triclinic Hf$_4$CN$_2$ (P1), P1 ordered phase, 25% dissimilar pairs; HSE06 hybrid DFT; density of states within about 0.4 eV of the Fermi level 0.233 states/eV per atom
MgYRh2Si2 (P-3m1); MS0; formation energy -0.8 eV per atom
cubic TaZn$_7$ (Fm-3m), +3% uniaxial deformation along [111]; OFR2; volume 15 Å³ per atom
rhombohedral CuMn$_2$NbO$_6$ (R3); GGA-PBEsol; formation energy -1.8 eV per atom
trigonal Mg$_3$Pd$_4$In$_2$ (P-3m1); HSEsol; volume 17 Å³ per atom
Zr3W3C5 (Cm), -2% biaxial strain in the (001) plane; LAK; computed band gap 0.0 eV
cubic CoPd$_7$ (Fm-3m), lattice parameters set to CoFe$_7$ values; HSE06 hybrid DFT; computed band gap 0.0 eV
tetragonal Ag$_5$Au$_2$ (I4/mmm), -1% equibiaxial strain in (100); EAM (force field); energy relative to the unstrained cell 1.697 meV/atom; mean in-plane stress, positive in tension -1.625 GPa
ZrPtSi (Pnma); PET-OMat-S+D3(BJ) (machine-learned potential); volume 16 Å³ per atom [measured: volume = 16.17 Å³/atom (295 K, diffraction)]
monoclinic In$_4$BAs$_3$Sb$_2$ (Cm); MACE-MPA-0 (machine-learned potential) (remark: without LO-TO splitting); highest zone-center phonon frequency 456 cm⁻¹
orthorhombic PtCo$_4$Ni$_3$ (Pmm2); r2SCAN meta-GGA; formation energy 0.0 eV per atom
monoclinic SrCd$_5$Se$_6$ (C2/m); HSE06 hybrid DFT; volume 24 Å³ per atom